Calculated properties

formula	symmetry	case	functional	remark	result	observed
Ta2NbN3	Imm2	-	DFT (PBEsol)	-	density of electronic states g(E) within roughly 0.4 eV on either side of the Fermi level 0.118 states/eV per atom	-
CaZn$_3$O$_4$	Amm2	-	WC	-	arithmetic mean of the Voigt and Reuss shear moduli 20.35 GPa; Young's modulus (Voigt–Reuss–Hill average) 57.81 GPa; Hill-averaged Poisson ratio 0.420; polycrystalline longitudinal sound velocity 5.656 km/s; S-wave velocity of the polycrystalline material 2.095 km/s	-
WMoO6	Imma	-	MACE-MPA-0 (machine-learned potential)	-	average volume per atom 14.6 Å3/atom	-
ZrTi$_2$VSi$_4$	Pmmm	at 6 GPa	r2SCAN meta-GGA	-	density of electronic states g(E) within roughly 0.2 eV on either side of the Fermi level 0.521 states/eV per atom	-
LaNbO4	I41/a	+0.75% biaxial strain in the (001) plane	DFT (PBE)	-	a 5.470 Å; lattice constant c 11.65 Å; theoretical density 5.639 g/cm³; mean NN distance 1.985 Å; distance from oxygen to the closest atom in its first coordination shell 1.877 Å; longest center-to-vertex distance in the O coordination polyhedron 1.877 Å	unstrained LaNbO4 (monoclinic, C2/c): density 5.906 g/cm³ (powder, X-ray density, XRD unit cell)
TlI	Cmcm	-	r2SCAN meta-GGA	-	average volume per atom 40.2 Å3/atom	volume 38.86 Å³/atom (diffraction)
InSc$_2$N$_3$	P3m1	-	MACE-MPA-0 (machine-learned potential)	-	average volume per atom 15.2 Å3/atom	-
InAl2N3	Cmc21	-	r2SCAN+rVV10	-	hole effective mass m$_h$* harmonically averaged over directions 0.759 m_0	-
PtCoNi$_2$B$_2$	Fmm2	with the lattice vectors of MnCoNi$_2$B$_2$	DFT (PBEsol)	-	mean NN distance 2.092 Å; Pt-site bond length averaged over the 15 nearest neighbours 2.455 Å	-
AgCrP$_2$Se$_6$	-	two-dimensional crystal	DFT-LDA	-	E$_{vac}$ − E$_{VBM}$ 5.45 eV	-
BiTaO$_4$	I4$_1$/amd	-	DFT (PBE)	-	average volume per atom 16.3 Å3/atom	BiTaO4 (Pnna): volume 13.72 Å³/atom (diffraction)
AuAlCl4	C2/m	-	HSE06@PBE	-	calculated smallest direct gap 3.141 eV	-
Sr$_2$TiSnO$_6$	C2/m	with the lattice vectors of Sr$_2$ZrSnO$_6$	DFT (PBE)	-	mean NN distance 2.156 Å; Ti-site bond length averaged over the 6 nearest neighbours 2.024 Å	-
Fe7Ni	P4/mmm	-	DFT (PBE)	-	average volume per atom 11.6 Å3/atom	-
NbOs$_2$Al	Fm$\bar{3}$m	-	DFT (PBE)	without LO-TO splitting	top zone-centre optical mode 302 1/cm	-
Cd5ZnS3Se3	P3m1	-	PBE+D4	-	hole effective mass m$_h$* harmonically averaged over directions 0.273 m_0	-